DFT results

BP$_{7}$O$_{10}$N$_{6}$(1$\bar{1}$1) slab (P1) / DFT-r2SCAN / surface energy σ: 1.2 J m⁻²
CaNiO3 (Cmcm), (130) surface, no spin / DFT-r2SCAN / ionization energy: 4.5 eV
KPbO3 (Pm-3m) / r2SCAN+rVV10 / ρ: 6.37 g/cc / E$_{hull}$ (compound itself excluded from the hull): 293 meV per atom / E$_{coh}$ per atom: 3.46 eV atom⁻¹ / Fermi-level density of states: 0.57 per eV per atom
MgCd2As2 (Ibca), temperature: 300 / DFT-r2SCAN / c-axis lattice thermal conductivity at 300 K from the Boltzmann transport equation with r2SCAN: 0.78 W/(m K)
Nb$_{3}$W(210) slab (Fm$\bar{3}$m) / DFT-PBEsol / surface energy σ: 2.9 J m⁻²
BeGa2O4 (I-42d) / HSEsol / formation enthalpy: -2.3 eV atom⁻¹
HfTiOs$_{2}$ (Fm$\bar{3}$m), spin-orbit: if heavy / the Boltzmann equation for a metal (r2SCAN, scaled by Ziman's formula, with PBEsol's spin-orbit correction) / Ziman resistivity ρ$_{e}$-ph at T = 77 K: 0.94 μΩ cm
MgCdTe2 (R3m) / r2SCAN+rVV10 / ρ: 4.79 g/cc / E$_{hull}$ (compound itself excluded from the hull): 2 meV per atom / E$_{coh}$ per atom: 2.81 eV atom⁻¹
SnS (P2$_{1}$3) / r2SCAN+rVV10 / calculated band gap E$_{g}$: 1.7 eV; vs expt.: SnS (Pnma): band gap = 1.08 eV (300 K, optical absorption)
Rb$_{6}$Ba$_{2}$Pd (P$\bar{3}$m1) / r2SCAN+rVV10 / cell volume per atom: 72 Å³ per atom
OsTc$_{7}$N$_{4}$ (P$\bar{3}$m1) / DFT-r2SCAN / cell volume per atom: 11 Å³ per atom
YBe2(BO3)2(OH)·H2O (P1) / r2SCAN, static, by perturbation theory / maximum co-polarised NLO coefficient d in the static limit: 2.59 pm/V / powder-averaged static SHG coefficient: 1.37 pm/V
HfMnCo$_{4}$Al$_{2}$ (P4/mmm) / DFT-r2SCAN / magnetization M: 0.6 μB per atom
In$_{3}$AlP$_{4}$ (P$\bar{4}$3m) / B3LYP / calculated band gap E$_{g}$: 2.0 eV; vs expt.: In3AlP4 (alloy, P63mc): band gap = 2.05 eV (nanostructure, 300 K, cathodoluminescence)
MgIn4N5 (I-4) / r2SCAN+rVV10 / shear modulus: 40 GPa / E: 110 GPa
LiPdGa (P$\bar{3}$m1) / DFT-r2SCAN / B$_{0}$: 93 GPa